Co3Zn in R-3m; HSEsol; total magnetic moment per atom: 1.38 μB/atom
NbMo2Se2Te4 in P3m1, No. 156, neutral Te vacancy (V(Te)) (site 3 of 4), 36-atom host supercell; DFT-HSE06 (remark: doubtful: the cells may differ in a second way, such as a distortion that only some of them made, so their differences needn't come from the stated change); density of states within about 0.4 eV of the Fermi energy: 0.302 states/eV per atom
NaLiPbGeCl6 in R3, No. 146; DFT-PBEsol; C33: 20.56 GPa; C44: 8.39 GPa; maximum zone-centre phonon frequency ω_max of the modelled cell: 257.6 1/cm; enthalpy of mixing ΔH_mix from the R3 end members Li2PbGeCl6 and Na2PbGeCl6: 6.566 meV/atom; Hill-averaged Poisson ratio: 0.325; speed of sound (longitudinal, polycrystalline): 2.706 km/s
ScHfZr2N in P2/m, Sn substituting for Zr, 1 in 12; r2SCAN+SOC; density of states within about 0.4 eV of the Fermi energy: 0.828 states/eV per atom
MnAl in Pm-3m, No. 221, substitutional As impurity at the Mn site (As(Mn)), on 1 of 16 sublattice sites; BEEF-vdW; density of states within about 0.4 eV of the Fermi energy: 0.861 states/eV per atom; DOS spin polarization near EF: -57.69 %; net μ_spin per cell: 27.04 μB; highest spin magnetic moment among all atomic sites: 2.340 μB
Ta4AlC3 in P63/mmc, Fe substituting for Ta (3-fold site), 12.5% Fe; vdW-DF-cx; density of states within about 0.4 eV of the Fermi energy: 0.261 states/eV per atom
Pd3Pb in R-3m, No. 166; DFT (LDA); V/N: 16.1 Å³ per atom [measured: Pd3Pb (Pm-3m): volume = 16.16 Å³/atom (diffraction)]
CsHPtF6 in C2, No. 5, substitutional Sb impurity at the Pt site (Sb(Pt)), on 1 of 4 sublattice sites; DFT-r2SCAN; net μ_spin per cell: 1 μB; highest spin magnetic moment among all atomic sites: 0.292 μB
CaCo2P2 in P3221, No. 154, substitutional As impurity at the P site (As(P)), 5.56% As doping; PBE0 (remark: doubtful); calculated max. energy gap near EF: 1.259 eV; calculated energy separation between the highest filled and lowest empty states: 1.259 eV
SnGe3P4 in C2/m; rev-vdW-DF2; ΔEf: 0.05 eV atom⁻¹
K2NiF4-type Ca2SiO4 in I4/mmm, No. 139, substitutional Se impurity at the O site (Se(O)) (next to 2 Si), 5% Se doping; DFT-HSE06; unit-cell parameter a: 3.743 Å; lattice parameter c: 11.48 Å; doped-site bond distance d_avg, averaged over the 2 nearest neighbours: 2.319 Å; relative variation of the volume per atom: 8.681 %
WC-type RuB(11-20) slab, 9.9 Å slab; DFT-PBEsol; density of states within about 0.2 eV of the Fermi energy: 0.460 states/eV per atom
LaPdGeN(100) slab in P4/nmm, No. 129, 5.9 Å slab; EV93; workfunction: 2.62 eV
PtNi2Ag3O6(010) slab in C2/m, No. 12, 9.0 Å slab; DFT-PBEsol; density of states within about 0.2 eV of the Fermi energy: 0.394 states/eV per atom; DOS spin polarization near EF: 81.77 %; highest spin magnetic moment among all atomic sites: 1.213 μB
MgTiCu4 in P4/mmm; MS1; density of states within about 0.4 eV of the Fermi energy: 0.463 states/eV per atom; DOS spin polarization near EF: 15.61 %; highest spin magnetic moment among all atomic sites: 0.438 μB
NbMoS4, substitutional Al impurity at the Mo site (Al(Mo)) in a sheet, 16.7% Al-doped, at an in-plane biaxial strain of +4%; optB86b-vdW; workfunction: 6.23 eV
hcp Ni in P63/mmc, Ir substituting for Ni, 4.17% Ir; DFT-PBEsol; density of states within about 0.4 eV of the Fermi energy: 1.641 states/eV per atom; DOS spin polarization near EF: -60.97 %; net μ_spin per cell: 15.06 μB; highest spin magnetic moment among all atomic sites: 0.709 μB
Ru5RhPt2 in P3m1, (11-20) surface, 5.4 Å film; DFT (LDA) (remark: doubtful: it includes the strain energy of another functional's geometry); specific surface energy: 3.54 J/m²
Zr2FeIn, (110) thin film, thickness ≈ 9 Å, indices referred to the ordered cell, Al substituted for the outermost In; BEEF-vdW; density of states within about 0.2 eV of the Fermi energy: 0.771 states/eV per atom
Zr2Ga in P63/mmc, No. 194, neutral Zr vacancy (V(Zr)) (14-fold site), 36-atom simulation cell, Ga-rich chemical potentials; DFT-HSE06 (remark: doubtful: it includes the strain energy of another functional's geometry); defect formation energy: 0.38 eV
VMoMnFeAl in R3m; DFT-PBEsol (remark: without LO-TO splitting); top zone-centre optical mode: 379 1/cm
GaBPSb in P3m1, No. 156, neutral Sb vacancy (V(Sb)), 36-atom supercell, elemental reference states; MACE-MPA-0 (machine-learned potential); defect formation energy: 2.40 eV
In2Ga2S3Se3(100) slab in C2, No. 5, 14.3 Å slab; DFT-PBEsol; VBM depth below vacuum: 5.80 eV
TaSiC2 in P-4m2, No. 115; optB88-vdW; density of states within about 0.4 eV of the Fermi energy: 0.277 states/eV per atom
Rb2PdH4(100) slab in P42/mnm, No. 136, 11.6 Å slab; PBEsol+DMFT; largest screened d-shell local moment in the paramagnetic phase: 0.018 μB; largest unscreened (instantaneous) d-shell local moment: 0.660 μB
ScNb2B6(10-10) slab in P6/mmm, No. 191, 4.6 Å slab; DFT-PBEsol; specific surface energy: 4.07 J/m²
WTiMo2S8 in Pmm2, No. 25, neutral Mo vacancy (V(Mo)) (site 1 of 2), 24-atom supercell, elemental reference states; HSE06+D3(BJ) (remark: doubtful: it includes the strain energy of another functional's geometry); defect formation energy: 7.79 eV
FeNi3B2 in C2, No. 5; DFT-PBEsol; density of states within about 0.4 eV of the Fermi energy: 0.708 states/eV per atom; DOS spin polarization near EF: -24.45 %; highest spin magnetic moment among all atomic sites: 1.845 μB
Y3PSb2 in I4/mmm, (001) surface, 8.9 Å film; r2SCAN+SOC; density of states within about 0.2 eV of the Fermi energy: 0.106 states/eV per atom
Ca4YSe5 in I4/mmm, No. 139; DFT-r2SCAN; density of states within about 0.4 eV of the Fermi energy: 0.177 states/eV per atom
Sr2Ag6In in P-3m1, No. 164; PET-OMAD-S (machine-learned potential); ΔEf: -0.20 eV atom⁻¹
La3Sn4Bi in I4/mcm, No. 140, neutral antisite Sn on the Bi sublattice (Sn(Bi)), 32-atom host supercell; DFT-HSE06; density of states within about 0.4 eV of the Fermi energy: 0.456 states/eV per atom